MACE-MPA-0 (machine-learned potential) predicts that TiCrAlC (P-6m2) (P3m1 order with 0% unlike pairs) has a polycrystalline shear modulus in the Voigt-Reuss-Hill approximation of 103.5 GPa, an isotropic Young's modulus in the Voigt–Reuss–Hill (VRH) scheme of 255.7 GPa, a maximum zone-centre vibrational frequency of the computational cell of 622.6 cm^-1, an energy relative to the ordered P63mc structure of 24.09 meV per atom, an isotropic Poisson ratio (VRH) of 0.235 and a longitudinal sound speed in the polycrystalline material of 8.037 km/s. revPBE predicts that wurtzite Si0.5Ge0.5 (P63mc, hexagonal) (remark: doubtful: it includes the strain energy of another functional's geometry) has an E − E(Cm) of 21.45 meV per atom. DFT-PBEsol gives tetragonal TiTa2Nb2N5 (I4/mmm, tetragonal) an average volume per atom of 10.3 A^3/atom. DFT-PBE predicts that orthorhombic ordered Hf0.75Zr0.25O2 (Pmm2, orthorhombic) (-2.4% (100) biaxial strain) has an elastic strain energy of 12.25 meV per atom and an avg. in-plane stress (+ = tension) of -7.349 GPa. DFT (LDA) predicts that hexagonal tungsten monocarbide has an average volume per atom of 10.2 A^3/atom. Measurements on it find a volume of 10.32 Å³/atom (diffraction). DFT-PBE gives orthorhombic VW2NbS8 (Pmm2, orthorhombic) (uniaxial [100] strain of -1%) (remark: doubtful) a maximum spin magnetic moment on a single atom of 1.075 μB. SevenNet-l3i5 (machine-learned potential) gives orthorhombic ordered In0.2Ga0.8As (Imm2, orthorhombic) a polycrystalline shear modulus in the Voigt-Reuss-Hill approximation of 28.42 GPa and an isotropic Young's modulus in the Voigt–Reuss–Hill (VRH) scheme of 73.03 GPa. DFT-r2SCAN predicts that trigonal Sn3S2Se (P-3m1, trigonal) has a ΔHf of -0.41 eV per atom. DFT-PBEsol gives hcp Pb (P63/mmc) an average volume per atom of 29.9 A^3/atom. In the lab, it shows a volume of 29.31 Å³/atom (diffraction). PBE+D3(BJ) predicts that monoclinic ordered WSe1.75Te0.25 (Cm, monoclinic) has a directionally averaged hole effective mass (harmonic mean) of 0.899 m₀. SCAN gives cubic perovskite SrNbO3 (Pm-3m, cubic) (uniaxial [111] strain of +2.4%) (remark: doubtful) an electronic density of states near the Fermi level (within about 0.2 eV) of 0.241 states/eV per atom. PET-OMat-S (machine-learned potential) gives orthorhombic In4PNSb2 (Pmm2, orthorhombic) a Debye characteristic temperature from elastic data of 206.0 K. DFT-PBE predicts that trigonal PbSiSb2 (P3m1, trigonal) (at the lattice parameters of PbSiBi2) has an electronic density of states near the Fermi level (within about 0.2 eV) of 0.285 states/eV per atom and a mean Fermi speed of 7.070 10⁵ m/s. DFT (LDA) gives Li2TaNbO6 (C2) an average volume per atom of 11.4 A^3/atom. DFT-PBEsol gives an isolated sheet of zirconium(IV) selenide (at the lattice parameters of SnSe2) an average nearest-neighbour interatomic distance of 2.687 Å, a distance between the outermost atomic planes of 3.098 Å and a ⟨d⟩ from the Zr site to its 6 NNs of 2.687 Å. PET-MAD-S 1.6 (machine-learned potential) gives orthorhombic VZrTi2Si8 (Amm2, orthorhombic) a polycrystalline shear modulus in the Voigt-Reuss-Hill approximation of 97.32 GPa, an isotropic Young's modulus in the Voigt–Reuss–Hill (VRH) scheme of 234.1 GPa, an isotropic Poisson ratio (VRH) of 0.203, a longitudinal sound speed in the polycrystalline material of 7.668 km/s, a polycrystalline transverse sound velocity of 4.681 km/s and a Debye characteristic temperature from elastic data of 632.4 K. DFT-PBE predicts that cubic FeZrF6 has a net magnetic moment μ of 0.50 μ_B/atom. PET-MAD-S 1.6 (machine-learned potential) predicts that Ba4Nb2O9 (P63/m) (+1.6% biaxial strain in the (0001) plane) has an elastic strain energy of 4.006 meV per atom and an avg. in-plane stress (+ = tension) of 2.216 GPa. DFT-PBEsol predicts that tetragonal Ba3Ge2 (P43212, tetragonal) (at the lattice parameters of Ba3Sn2) has a calculated lowest direct bandgap of 0.252 eV. MACE-MPA-0 (machine-learned potential) gives NbMnCoAl (F-43m) (-0.5% biaxial strain in the (001) plane) an average volume per atom of 13.2 A^3/atom. DFT-PBEsol gives rhombohedral ordered K0.5Li0.5TaO3 (R3, rhombohedral) a static dielectric constant ε0 of 12.8. PET-MAD-S 1.6 (machine-learned potential) gives SrMg2In (P4/mmm) (remark: doubtful: it relaxed to a cell whose proportions differ from the given one's by over 8%) an incompressibility of 30 GPa. DFT-r2SCAN gives orthorhombic dicalcium germanide ((001) in-plane biaxial strain of -1.5%, no out-of-plane cell relaxation) a calculated band gap of 0.57 eV. DFT (LDA) gives hexagonal Cu3BiPAs2 (P-6m2, hexagonal) an average volume per atom of 23.3 A^3/atom.